Simulation summary

Within PBE+D3(BJ), Re4S5Se3 (space group P3m1) (fixed W4S5Se3 cell) is found to have a net magnetic moment μ of 0.06 μ_B/atom.

CsSc2CrF10 (space group Pmma) was studied in PBE+U, where its lattice parameter a equals 8.095 Å, its length of lattice vector b equals 7.570 Å and its c equals 6.845 Å.

Within MACE-MPA-0 (machine-learned potential), AlTaO4 (space group Pbcn) is found to have a volume of 10.3 Å³/atom. Experimentally, it has a volume of 10.06 Å³/atom (diffraction).

α-NiS (space group P63/mmc) (+2% biaxial strain in the (0001) plane, other dimensions held) was studied in rSCAN, where its density of states within about 0.2 eV of the Fermi energy equals 0.652 states/eV per atom, its Fermi-surface average of v_F equals 3.476 10⁵ m/s, its strain energy equals 9.822 meV atom⁻¹ and its direction-averaged in-plane stress σ_ip (positive for tension) equals 6.274 GPa.

Within PBEsol, cubic KMnF3 (ferromagnetic) is found to have a lattice parameter a of 4.177 Å, a D_calc of 3.442 g/cm^3 and a mean NN distance of 2.261 Å. Experiment gives KMnF3 (cubic perovskite, Pm-3m) a = 4.189 Å (298 K). Experiment gives KMnF3 (perovskite, Pm-3m) a density of 3.409 g/cm³ (single crystal, 298 K, X-ray density).

KMgScN2 (space group P-4m2) was studied in PBE+rVV10L, where its E_form equals -0.84 eV atom⁻¹.

Within PBEsol, cubic BaZrO3 (space group Pm-3m) (-1.6% uniaxial strain along [110]) is found to have a mean high-frequency relative permittivity of 4.946. In experiments on unstrained BaZrO3 (Pm-3m), the electronic permittivity is 4.

Within PBEsol, Ba2ZrTiO6 (space group Amm2) (-1.5% biaxial strain in the (001) plane) is found to have a volume of 13.5 Å³/atom.

BP (space group P63/mmc) was studied in LDA, where its Voigt–Reuss–Hill shear modulus equals 48.38 GPa, its VRH Young's modulus equals 119.2 GPa, its elastic stiffness coefficient c11 equals 421.9 GPa, its elastic stiffness coefficient c12 equals 127.7 GPa, its elastic stiffness coefficient c13 equals 0.28 GPa and its elastic stiffness coefficient c33 equals 25.26 GPa. In the lab, BP (F-43m) shows a shear modulus of 136 GPa and a Young's modulus of 362 GPa (polycrystal, nanoindentation).

Within r2SCAN, Ti4GaAl3 (space group Cmmm) is found to have a density of states within about 0.2 eV of the Fermi energy of 0.754 states/eV per atom.

AlGaAsP (space group Pmm2) (+1.2% biaxial strain in the (010) plane) was studied in PBE+D3(BJ) (remark: doubtful), where its electron band mass equals 0.33 mₑ.

Within TPSS, In2Ga2P3Sb (space group Amm2) (sheared by +1.5% between the [001] and [010] axes) is found to have a calculated band-gap energy of 0.00 eV.

Within PBEsol, SnGeBi2Te5 (space group P1) (P1 order with 44% unlike pairs) is found to have a volume of 32.2 Å³/atom.

rock-salt YBi (space group Fm-3m) was studied in PBE, where its VRH Poisson's ratio equals 0.265, its polycrystalline longitudinal elastic wave velocity v_l equals 3.490 km s⁻¹, its transverse sound velocity v_t of the polycrystalline aggregate equals 1.973 km s⁻¹, its θ_D^el equals 206.5 K and its Fermi-surface average of v_F equals 6.989 10⁵ m/s.

Within PBE+D3(BJ), Zn6S2Se3Te (space group Cm) (-1.2% uniaxial strain along [010]) (remark: doubtful) is found to have a hole effective mass (harmonic mean over directions) of 0.493 mₑ.

Within CHGNet 0.3.0 (machine-learned potential), β-Sn3N4 (space group P6_3/m) (-1% [0001] uniaxial strain) is found to have a volume of 17.4 Å³/atom.